First-principles data

When MnPdPtNi [Pmmm, No. 47] is calculated with PET-OMat-S (machine-learned potential), the E_form is -0.25 eV atom⁻¹.

When Hf2AuAl [I4/mmm, No. 139] is calculated with DFT (LDA), the DOS near EF (about ±0.2 eV) is 0.873 states/eV per atom and the mean carrier speed at the Fermi energy is 4.320 10⁵ m/s.

We ran DFT-r2SCAN on CrAs2 [P-6m2] and found that its C44 is 62.72 GPa, its Poisson's ratio (Voigt–Reuss–Hill average) is 0.293, its longitudinal acoustic velocity (polycrystalline average) is 5.203 km/s, its isotropic aggregate VS is 2.814 km/s and its Debye temperature ΘD from the average sound velocity is 362.6 K.

We ran DFT-PBEsol on Sc2NiGa2 [Amm2, No. 38] and found that its V/N is 16.7 Å³ per atom.

When C6H14O5 [C2] (at 1.5 GPa) is calculated with DFT (LDA) (remark: doubtful), the harmonic mean of the directional hole effective masses is 2.256 m_e.

We ran DFT-PBEsol on RbCoBiCl6 [P312, No. 149] (AFM stacking of FM (0001) layers) and found that its maximum local spin moment is 2.436 μ_B and its relative energy (reference: run with ferromagnetic initial moments) is 0.25 meV per Co atom.

We ran MACE-MPA-0 (machine-learned potential) on Sr2Pt2SiGe5 [Amm2, No. 38] and found that its bulk modulus B0 is 74 GPa.

When ZrRhAl5 [P4/mmm, No. 123] is calculated with DFT (LDA), the E_form is -0.66 eV atom⁻¹.

When C4H6O2S2 [P-1] is calculated with PET-OMAD-S+D3(BJ) (machine-learned potential), the V/N is 9.9 Å³ per atom. As measured, C4H6O2S2 (P-1) has a volume of 10.92 Å³/atom (153 K, diffraction).

When C2H7ClN4O4Se [P-1, No. 2] is calculated with optPBE-vdW, the calculated band gap is 2.72 eV.

We ran PBE0@PBE on demicheleite-(Br) (BiSBr) and found that its calculated band gap is 3.32 eV. Experimentally, BiSBr (Pnma) has a band gap of 1.88 eV (SbSI type).

We ran DFT-r2SCAN on V2NbCu3 [P4/mmm, No. 123] and found that its DOS near EF (about ±0.2 eV) is 0.942 states/eV per atom, its Hill shear modulus is 64.69 GPa, its VRH Young's modulus is 173.3 GPa, its C11 is 271.7 GPa, its C12 is 115.6 GPa and its C13 is 147.6 GPa.

We ran DFT-r2SCAN on Cu8Sn [I4/mmm, No. 139] and found that its bulk modulus B0 is 145 GPa.

When LiPd2Sb [Fm-3m] is calculated with DFT-HSE06, the V/N is 15.6 Å³ per atom.

When V2GaC [P63/mmc] (+1% uniaxial strain along [1-100]) is calculated with DFT-PBEsol, the V/N is 11.7 Å³ per atom.

When Bi2Ir2O7 pyrochlore is calculated with DFT-r2SCAN, the DOS near EF (about ±0.4 eV) is 0.335 states/eV per atom.